Computed values

Q: What does r2SCAN give for VSi (R-3m)?
A: The formation energy per atom is 0.0 eV atom⁻¹.

Task: estimate the r2SCAN result for intermetallic ZrAuZn (P6_3/mmc).
Answer: ρ 10.69 g cm⁻³, energy above the convex hull of competing phases 54 meV atom⁻¹, cohesive energy per atom 4.01 eV atom⁻¹ and density of states at the Fermi level 0.45 per eV per atom

Q: What does r2SCAN give for the (110) surface of Pr3TlN (Pm-3m)?
A: The WF is 2.3 eV.

Q: What does PBEsol+U+V give for BiNi2InO6 (R3) (element: Ni)?
A: The mean Hubbard parameter U from linear-response calculations is 8.21 eV, the average metal–ligand intersite Hubbard V from linear response is 0.91 eV and the fraction of d character at the top of the valence band in PBEsol+U+V is 13 %.

Task: estimate the r²SCAN+rVV10 result for BaHCl3 (P2_1/c).
Answer: net magnetization 0.0 μB per atom

Task: estimate the r2SCAN result for MnPd7Ge2 (manganese palladium germanide) (I4/mmm).
Answer: formation energy per atom -0.5 eV atom⁻¹

Task: estimate the r²SCAN+rVV10 result for a neutral missing Ga atom in intermetallic GaSn2Bi (I-42d).
Answer: total magnetic moment change ΔM upon vacancy formation 0.00 μB

Q: What does the study of a defect (r²SCAN, against HSE06's band edges, with one trapped carrier's self-interaction removed) give for Cu on Ga's site in Ga4As3P (P-43m)?
A: The formation energy of the defect with the Fermi level at mid-gap, under growth conditions that favour it is 0.70 eV.

Q: What does r²SCAN+rVV10 give for intermetallic Y6MnBi2 (P-62m)?
A: The net magnetization is 0.1 μB per atom.

Q: What does PBEsol give for Ta4AlC3 MAX phase?
A: The bulk modulus K is 249 GPa.
In the lab, it shows a bulk modulus of 261 GPa (powder, anvil cell compression).

Task: estimate the r²SCAN+rVV10 result for the (001) surface of KCaAs (P4/nmm).
Answer: ionisation energy 2.7 eV

Task: estimate the r²SCAN+rVV10 result for a (111) slab of HfB12 (hafnium boride) (Fm-3m).
Answer: E_surf 3.2 J/m2

Task: estimate the r2SCAN result for Y3W(PO4)4 (P1) (remark: the magnetic order is undecided).
Answer: net magnetization 0.1 μB per atom

Task: estimate the r2SCAN result for intermetallic Ni3In (Pm-3m).
Answer: Wulff-averaged surface energy 1.54 J/m2, Wulff area ratio A_{hkl}/A_total for the dominant form 66 %, flatness of the equilibrium crystal shape 1, elongation ratio of the Wulff shape 1, Wulff shape sphericity Ψ 0.93 and formation energy of a 5 nm nanoparticle 0.116 eV atom⁻¹

Task: estimate the r2SCAN result for a CaCu5-type SrPt5(30-31) slab.
Answer: E_surf 1.6 J/m2

Task: estimate the r2SCAN result for intermetallic ZrCo4Ga3 (P4/mmm).
Answer: cell volume per atom 13 Å³ per atom

Q: What does r2SCAN give for β-SrCN2 (R-3m)?
A: The formation energy per atom is -1.0 eV atom⁻¹.
In the lab, SrCN2 (phase not stated) shows a formation enthalpy of -72.5 kcal/mol (298 K).

Q: What does r2SCAN give for an intermetallic Tl5Pb(100) slab (Cmmm)?
A: The WF is 3.6 eV.

Task: estimate the HSE06 result for Sm2Te3 (Pnma) (remark: 4f levels left out).
Answer: calculated lowest direct bandgap 0.38 eV
When Sm2Te3 (Pnma) is measured, the band gap is 0.7 eV.

Task: estimate the r²SCAN+rVV10 result for a (01-12) slab of Li2Mg3Si2 (lithium magnesium silicide) (R3m).
Answer: E_surf 0.8 J/m2

Q: What does r²SCAN+rVV10 give for Cs2In7Sb (P-4m2)?
A: The elongation ratio of the Wulff shape is 1.1, the flatness of the equilibrium crystal shape is 1, the Wulff area ratio A_{hkl}/A_total for the dominant form is 42 %, the Wulff-averaged surface energy is 0.51 J/m2, the formation energy of a 5 nm nanoparticle is -0.128 eV atom⁻¹ and the Wulff shape sphericity Ψ is 0.96.

Q: What does r2SCAN give for a (310) slab of Sr17Cu18ZnP18 (strontium copper zinc phosphide) (C2)?
A: The E_surf is 0.9 J/m2.

Q: What does r2SCAN give for the (110) surface of Ca2Pt2Ge (C2/c)?
A: The E_surf is 1.0 J/m2.

Task: estimate the r2SCAN result for VMo3B4 (vanadium molybdenum boride) (Amm2).
Answer: modulus of elasticity in shear 212 GPa and E 520 GPa